1. PtCu2Al2 [R3m]: EAM (force field) (remark: doubtful: it relaxed to a cell whose proportions differ from the given one's by over 8%) shear modulus (Hill average) 38.18 GPa, Young's modulus (Hill average) 103.5 GPa, elastic constant C11 190.9 GPa, elastic constant C12 100.2 GPa, elastic constant C13 76.53 GPa, elastic constant C33 183.9 GPa
2. HfZr2N3 [P-3m1]: PET-MAD-S 1.6 (machine-learned potential) shear modulus (Hill average) 131.2 GPa, Young's modulus (Hill average) 326.1 GPa, elastic constant C11 376.5 GPa, elastic constant C12 111.0 GPa, elastic constant C13 147.8 GPa, elastic constant C33 338.6 GPa
3. NbCrP8 [C2]: PET-OMat-S (machine-learned potential) shear modulus (Hill average) 71.20 GPa, Young's modulus (Hill average) 176.4 GPa
4. SrTi3O6 [P4/mmm]: MACE-MPA-0 (machine-learned potential) shear modulus (Hill average) 26.70 GPa, Young's modulus (Hill average) 76.30 GPa, elastic constant C11 292.9 GPa, elastic constant C12 147.7 GPa, elastic constant C13 105.5 GPa, elastic constant C33 303.6 GPa
5. La2FeAlO6 [P4/mmm]: CHGNet 0.3.0 (machine-learned potential) shear modulus (Hill average) 80.05 GPa, Young's modulus (Hill average) 208.0 GPa, elastic constant C11 280.2 GPa, elastic constant C12 127.7 GPa, elastic constant C13 119.8 GPa, elastic constant C33 260.4 GPa
6. TaNbCN [P4/mmm]: MACE-MPA-0 (machine-learned potential) shear modulus (Hill average) 112.1 GPa, Young's modulus (Hill average) 302.7 GPa, elastic constant C11 550.7 GPa, elastic constant C12 351.3 GPa, elastic constant C13 191.6 GPa, elastic constant C33 491.3 GPa
7. Fe2CoNi [R-3m]: EAM (force field) shear modulus (Hill average) 47.36 GPa, Young's modulus (Hill average) 128.4 GPa, elastic constant C11 260.4 GPa, elastic constant C12 108.6 GPa, elastic constant C13 76.81 GPa, elastic constant C33 287.1 GPa
8. NaSbSe2 [R-3m], fixed NaAsSe2 cell: DFT (PBEsol) shear modulus (Hill average) 29.89 GPa, Young's modulus (Hill average) 77.80 GPa, elastic constant C11 116.9 GPa, elastic constant C12 42.75 GPa, elastic constant C13 47.60 GPa
9. Li2PtSb [F-43m]: PET-OMAD-S (machine-learned potential) shear modulus (Hill average) 27.52 GPa, Young's modulus (Hill average) 74.46 GPa, elastic constant C11 93.75 GPa, elastic constant C12 79.74 GPa, elastic constant C44 62.08 GPa, Poisson's ratio (Hill average) 0.353
10. ScNiBi [F-43m], fixed YNiBi cell: DFT (PBEsol) shear modulus (Hill average) 43.98 GPa, Young's modulus (Hill average) 105.9 GPa, elastic constant C11 122.1 GPa, elastic constant C12 28.32 GPa, elastic constant C44 42.14 GPa
11. InGaAl4Sb6 [P3m1]: DFT (PBE) shear modulus (Hill average) 26.91 GPa, Young's modulus (Hill average) 67.66 GPa, elastic constant C11 86.82 GPa, elastic constant C12 28.81 GPa, elastic constant C13 23.55 GPa
12. ordered AlP0.6As0.4 [R3m]: GFN1-xTB (tight binding) shear modulus (Hill average) 33.64 GPa, Young's modulus (Hill average) 86.75 GPa, elastic constant C11 121.6 GPa, elastic constant C12 45.96 GPa, elastic constant C13 37.85 GPa, elastic constant C33 130.6 GPa
13. In2Ga2AlAs5 [R3m]: PET-OMat-S (machine-learned potential) shear modulus (Hill average) 30.67 GPa, Young's modulus (Hill average) 77.56 GPa
14. CuAu-I ordered InGaAs2 [P-4m2]: DFT-LDA (remark: doubtful: the run may have ended in a false, metastable or unconverged electronic or spin state) shear modulus (Hill average) 31.64 GPa, Young's modulus (Hill average) 81.66 GPa, elastic constant C11 107.9 GPa, elastic constant C12 36.25 GPa, Poisson's ratio (Hill average) 0.290, Vickers hardness (empirical estimate) 4.777 GPa
15. ZrNbF6 [Fm-3m]: DFT (PBEsol) shear modulus (Hill average) 28.05 GPa, Young's modulus (Hill average) 77.08 GPa, highest zone-centre vibration of the computed cell 515.8 cm⁻¹, Poisson's ratio (Hill average) 0.374
16. CuAu-ordered In0.5Ga0.5Sb: r2SCAN meta-GGA shear modulus (Hill average) 26.87 GPa, Young's modulus (Hill average) 67.75 GPa, elastic constant C11 86.90 GPa, elastic constant C12 19.27 GPa, elastic constant C13 34.64 GPa, elastic constant C33 73.26 GPa
17. Zn2SnGeO6 [R3]: rigid-ion Morse (force field) shear modulus (Hill average) 108.9 GPa, Young's modulus (Hill average) 278.6 GPa, elastic constant C11 362.2 GPa, elastic constant C12 133.1 GPa, elastic constant C13 133.7 GPa, elastic constant C33 364.0 GPa
18. ZrPtSi2 [Pmn21]: PET-OMat-S (machine-learned potential) shear modulus (Hill average) 54.69 GPa, Young's modulus (Hill average) 146.4 GPa, Poisson's ratio (Hill average) 0.338, longitudinal speed of sound in a polycrystal 5.003 km/s, transverse speed of sound in a polycrystal 2.473 km/s, elastic Debye temperature 328.7 K
19. ordered ZnSe0.5Te0.5 [P3m1]: Stillinger-Weber (force field) shear modulus (Hill average) 32.75 GPa, Young's modulus (Hill average) 86.22 GPa, energy relative to the R3m structure 0.00 meV/atom, Poisson's ratio (Hill average) 0.316, longitudinal speed of sound in a polycrystal 4.724 km/s, transverse speed of sound in a polycrystal 2.449 km/s
20. Ti4O7Te [Pmm2]: MACE-MPA-0 (machine-learned potential) shear modulus (Hill average) 26.88 GPa, Young's modulus (Hill average) 70.65 GPa, Poisson's ratio (Hill average) 0.314, longitudinal speed of sound in a polycrystal 4.843 km/s, transverse speed of sound in a polycrystal 2.521 km/s, elastic Debye temperature 347.6 K
21. body-centered cubic Ba: PET-OMAD-S (machine-learned potential) shear modulus (Hill average) 5.41 GPa, Young's modulus (Hill average) 13.01 GPa, elastic constant C11 13.54 GPa, elastic constant C12 4.14 GPa, elastic constant C44 5.95 GPa, Poisson's ratio (Hill average) 0.202; vs measured: shear modulus = 5 GPa, Young's modulus = 13 GPa (bcc), C11 = 12.6 GPa (single crystal), C12 = 8 GPa (single crystal), C44 = 9.5 GPa (300 K, inelastic neutron scattering), Poisson's ratio = 0.28 (bcc)
22. Fe6AgNi [P-6m2]: MACE-MPA-0 (machine-learned potential) shear modulus (Hill average) 27.45 GPa, Young's modulus (Hill average) 76.89 GPa, elastic constant C11 165.4 GPa, elastic constant C12 134.3 GPa, elastic constant C13 80.63 GPa, elastic constant C33 236.4 GPa
23. CdBe4Au3 [R3]: MACE-MPA-0 (machine-learned potential) shear modulus (Hill average) 42.03 GPa, Young's modulus (Hill average) 115.1 GPa, elastic constant C11 198.4 GPa, elastic constant C12 122.7 GPa, elastic constant C13 121.9 GPa, elastic constant C33 190.4 GPa
24. BaAg2S2 [P-3m1]: DFT (PBEsol) shear modulus (Hill average) 18.39 GPa, Young's modulus (Hill average) 50.23 GPa, elastic constant C11 100.4 GPa, elastic constant C12 41.57 GPa, elastic constant C13 42.97 GPa
25. KTlI2 [P4/mmm]: DFT (PBE) shear modulus (Hill average) 6.01 GPa, Young's modulus (Hill average) 15.81 GPa, elastic constant C11 31.30 GPa, elastic constant C12 6.05 GPa, elastic constant C13 5.87 GPa
26. Rb2CaZnF6 [P4/mmm]: PET-MAD-S 1.6+D3(BJ) (machine-learned potential) shear modulus (Hill average) 32.43 GPa, Young's modulus (Hill average) 83.39 GPa, elastic constant C11 123.5 GPa, elastic constant C12 31.21 GPa, elastic constant C13 35.50 GPa, elastic constant C33 132.2 GPa
27. CeHgSn [P63mc]: SevenNet-l3i5 (machine-learned potential) shear modulus (Hill average) 14.70 GPa, Young's modulus (Hill average) 40.30 GPa, elastic constant C11 83.05 GPa, elastic constant C12 60.21 GPa, elastic constant C13 42.53 GPa, elastic constant C33 48.53 GPa
28. ZnSiN2 [P-6m2]: MACE-MPA-0 (machine-learned potential) shear modulus (Hill average) 74.12 GPa, Young's modulus (Hill average) 198.6 GPa, elastic constant C11 246.2 GPa, elastic constant C12 182.7 GPa, elastic constant C13 169.2 GPa, elastic constant C33 341.8 GPa
29. SnHfSi2O8 [Pmmm]: MACE-MPA-0 (machine-learned potential) shear modulus (Hill average) 110.7 GPa, Young's modulus (Hill average) 281.8 GPa
30. HfZr3O8 [R-3m]: MACE-MPA-0 (machine-learned potential) shear modulus (Hill average) 86.88 GPa, Young's modulus (Hill average) 232.0 GPa, elastic constant C11 347.8 GPa, elastic constant C12 148.5 GPa, elastic constant C13 206.6 GPa, elastic constant C33 292.6 GPa
31. NiAg2 [I4/mmm]: EAM (force field) shear modulus (Hill average) 38.75 GPa, Young's modulus (Hill average) 104.5 GPa, elastic constant C11 176.9 GPa, elastic constant C12 65.07 GPa, elastic constant C13 101.2 GPa, elastic constant C33 141.8 GPa
32. Cd2Hg2SeTe3 [Pmm2]: SevenNet-0 (machine-learned potential) shear modulus (Hill average) 9.76 GPa, Young's modulus (Hill average) 26.86 GPa